Task: estimate the r2SCAN result for Ti2V3C4 (space group C2/m, monoclinic).
Answer: heat of formation -0.7 eV per atom

Task: estimate the r2SCAN result for LaY2TaO7 (space group Cmcm).
Answer: heat of formation -3.7 eV per atom

Q: What does r2SCAN give for Hf7TiO16 (space group P-1, triclinic)?
A: The heat of formation is -3.7 eV per atom.

Q: What does r2SCAN give for Ba5Ir2O10 (space group C2221, orthorhombic)?
A: The heat of formation is -2.2 eV per atom.

Task: estimate the r2SCAN+rVV10 result for PaOBr3 (space group C2/m, monoclinic).
Answer: heat of formation -2.3 eV per atom

Q: What does r2SCAN give for Y3TaO7 (space group P-1, triclinic)?
A: The heat of formation is -3.7 eV per atom.

Q: What does r2SCAN+rVV10 give for BaAg2SiTe2Se2 (space group C2, monoclinic)?
A: The heat of formation is -0.8 eV per atom.

Task: estimate the r2SCAN result for PrAlO3 (space group R-3c).
Answer: heat of formation -3.6 eV per atom

Q: What does r2SCAN give for Ag3AsO4 (space group R3c, rhombohedral)?
A: The heat of formation is -0.8 eV per atom.
Measurements on Ag3AsO4 (P-43n) find a formation enthalpy of -634 kJ/mol (at 298 K).

Task: estimate the r2SCAN result for Nd3OsO7 (space group Cmcm, orthorhombic).
Answer: heat of formation -2.9 eV per atom

Task: estimate the r2SCAN+U+rVV10 result for CoSb2O3Br2 (space group P-1).
Answer: heat of formation -1.2 eV per atom

Q: What does r2SCAN give for Na2CuF4 (space group P21/c, monoclinic)?
A: The heat of formation is -2.5 eV per atom.

Q: What does r2SCAN+rVV10 give for BiSb3S6 (space group P21/m, monoclinic)?
A: The heat of formation is -0.3 eV per atom.

Task: estimate the r2SCAN+rVV10 result for Cr2TiTe4 (space group C2/m, monoclinic).
Answer: heat of formation -0.6 eV per atom

Task: estimate the r2SCAN result for BaCuO2 (space group Cmcm).
Answer: heat of formation -1.9 eV per atom

Q: What does r2SCAN give for SrO3 (space group Aea2)?
A: The heat of formation is -1.5 eV per atom.